[hybrid DFT (HSE06)] CaReN3 (calcium rhenium nitride) in C2/c, monoclinic: calculated minimum direct band gap = 3.03 eV, ρ = 5.68 g/cc, E_hull (compound itself excluded from the hull) = -18 meV atom⁻¹
[r2SCANh] Cu2BeGeS4 in Pmn21, no spin: calculated minimum direct band gap = 1.82 eV, ρ = 4.08 g/cc
[hybrid DFT (HSE06)] cesium nitridotrioxoosmate(VIII) (CsOsO3N) in Pnma, orthorhombic: calculated minimum direct band gap = 4.40 eV
[hybrid DFT (HSE06)] Al7V24BO72 in P-1: calculated minimum direct band gap = 3.71 eV
[hybrid DFT (HSE06)] Al5As3S3 in Cm: calculated minimum direct band gap = 2.39 eV, bandgap calculated with spin–orbit coupling (SOC) = 2.39 eV
[hybrid DFT (HSE06)] cubic lead(II) titanate in Pm-3m, cubic: calculated minimum direct band gap = 2.73 eV, ρ = 8.34 g/cc [experimental value: PbTiO3 (P4mm): density 7.9 g/cm³ (single crystal)]
[r2SCANh] Mg8Hg3SnS12 (magnesium mercury tin sulfide) in P1, triclinic: calculated minimum direct band gap = 2.11 eV, bandgap calculated with spin–orbit coupling (SOC) = 1.79 eV, ρ = 3.75 g/cc, E_hull (compound itself excluded from the hull) = 73 meV atom⁻¹
[hybrid DFT (HSE06)] LiNbTeO6 in R3: calculated minimum direct band gap = 4.26 eV
[hybrid DFT (HSE06)] LaMnNbO6Sr in Pc, monoclinic: calculated minimum direct band gap = 3.32 eV
[hybrid DFT (HSE06)] T1-phase sodium metaniobate in Cmcm, orthorhombic: calculated minimum direct band gap = 3.15 eV [experimental value: NaNbO3 (Pbcm): smallest direct gap 4.45 eV (295 K, spectroscopic ellipsometry)]
[hybrid DFT (HSE06)] K3Cu3P2 (potassium copper phosphide) in R-3m, rhombohedral: calculated minimum direct band gap = 2.09 eV
[HSE06+D3] Ag2InAlSe4 in I-4: calculated minimum direct band gap = 1.70 eV, bandgap calculated with spin–orbit coupling (SOC) = 1.64 eV, ρ = 5.53 g/cc, E_hull (compound itself excluded from the hull) = 0 meV atom⁻¹
[r2SCANh] BiAl2Se4 (bismuth aluminum selenide) in P4/nnc, tetragonal: calculated minimum direct band gap = 3.18 eV, bandgap calculated with spin–orbit coupling (SOC) = 2.22 eV, ρ = 4.93 g/cc, E_hull (compound itself excluded from the hull) = -49 meV atom⁻¹
[hybrid DFT (HSE06)] ordered Cd0.5Zn0.5SnSb2 in I-4, tetragonal: calculated minimum direct band gap = 0.36 eV
[hybrid DFT (HSE06)] fluorite-type mercury difluoride: calculated minimum direct band gap = 2.90 eV
[hybrid DFT (HSE06)] In2AlSb3 (indium aluminum antimonide) in I-4m2, tetragonal: calculated minimum direct band gap = 0.94 eV, bandgap calculated with spin–orbit coupling (SOC) = 0.70 eV